Computed values

Q: What does rev-vdW-DF2 give for AlSiO₃ (space group P3̄1m)?
A: The computed minimum direct band gap is 5.621 eV.

Task: estimate the HSEsol result for MgPbSnSe₃ (space group P3m1).
Answer: computed minimum direct band gap 0.584 eV

Task: estimate the LDA result for a sheet of WMoS2Te2 (space group P2/m) (3 layers).
Answer: computed minimum direct band gap 1.207 eV

Task: estimate the LDA result for the (110) surface of HgSb2 (space group I41/amd) (8.2 Å film).
Answer: computed minimum direct band gap 0.423 eV

Q: What does HSE06+D3(BJ) give for an ultrathin sheet of Y₂OBr₂ (space group C2/m) (2L)?
A: The computed minimum direct band gap is 0.545 eV.

Task: estimate the HISS result for InGa₃Se₄ (space group Cm).
Answer: computed minimum direct band gap 2.014 eV and directional harmonic mean hole mass ⟨1/m_h*⟩⁻¹ 0.357 m0

Task: estimate the HISS+SOC result for Hg₂Zn₃S₅ (100) (space group Imm2) (5.9 Å thin film).
Answer: computed minimum direct band gap 3.076 eV

Q: What does HSEsol give for the (010) surface of MgHgZnTe3 (space group Cm) (6.7 Å film)?
A: The computed minimum direct band gap is 2.326 eV.

Q: What does r2SCAN+D3(BJ)-ATM give for an ultrathin sheet of WMoSSe₃ (space group P2₁/m) (2L)?
A: The computed minimum direct band gap is 1.653 eV.

Task: estimate the GW (G₀W₀@PBE) result for NaGaO₂ (010) (space group Pna2₁) (7.2 Å thin film).
Answer: computed minimum direct band gap 5.274 eV

Task: estimate the HSE06 result for hexagonal CrSi₂.
Answer: computed minimum direct band gap 1.471 eV
Measurements on CrSi2 (P6222) find a smallest direct gap of 0.67 eV (optical absorption).

Task: estimate the vdW-DF2 result for ZnTe (100) (space group P4₂/mnm) (18.5 Å thin film).
Answer: computed minimum direct band gap 1.265 eV
Experiment gives bulk ZnTe (cubic, F-43m) a band gap of 2.26 eV (300 K).

Q: What does HSE06+D3 give for a sheet of Sn2PtS4Se2 (space group Cm) (2 layers)?
A: The computed minimum direct band gap is 2.079 eV.

Task: estimate the HSE03 result for N2S3Cl2 (space group P21).
Answer: computed minimum direct band gap 2.719 eV and directional harmonic mean hole mass ⟨1/m_h*⟩⁻¹ 2.101 m0

Task: estimate the N12 result for MgZn₂WN₄ (space group I4̄2m).
Answer: computed minimum direct band gap 2.465 eV

Q: What does HSE12 give for Mg₂RuH₆ (111) (space group Fm3̄m) (11.4 Å thin film)?
A: The computed minimum direct band gap is 4.978 eV.

Task: estimate the HISS result for Cd4HgSeTe4 (space group Cm).
Answer: computed minimum direct band gap 1.329 eV

Q: What does HSE06 give for a slab cut parallel to the (010) plane of RbAg₂Cl₃ (thickness ≈ 8 Å, indices referred to the ordered cell)?
A: The computed minimum direct band gap is 3.583 eV.

Task: estimate the PBE0@PBE result for a sheet of 6H-PbI2 (space group P3m1) (2 layers).
Answer: computed minimum direct band gap 3.870 eV
As measured, PbI2 (R-3m) has a band gap of 2.98 eV (film, 1 layer, scanning tunnelling spectroscopy).

Q: What does HSE06 give for the (101) surface of ZrGeO4 (space group I41/a) (8.8 Å film)?
A: The computed minimum direct band gap is 5.209 eV.

Task: estimate the PBEsol+D3(BJ) result for KBiTe₂ (space group R3̄m).
Answer: computed minimum direct band gap 1.188 eV

Q: What does MS0 give for the (100) surface of BeTl2SiTe4 (space group I-42m) (8.3 Å film)?
A: The computed minimum direct band gap is 0.699 eV.

Task: estimate the PBEsol result for the (10-10) surface of AgAlO2 (space group P63/mmc) (10.0 Å film).
Answer: computed minimum direct band gap 2.005 eV

Task: estimate the HSE06 result for CaB₂C₂ (space group I4/mcm).
Answer: computed minimum direct band gap 1.664 eV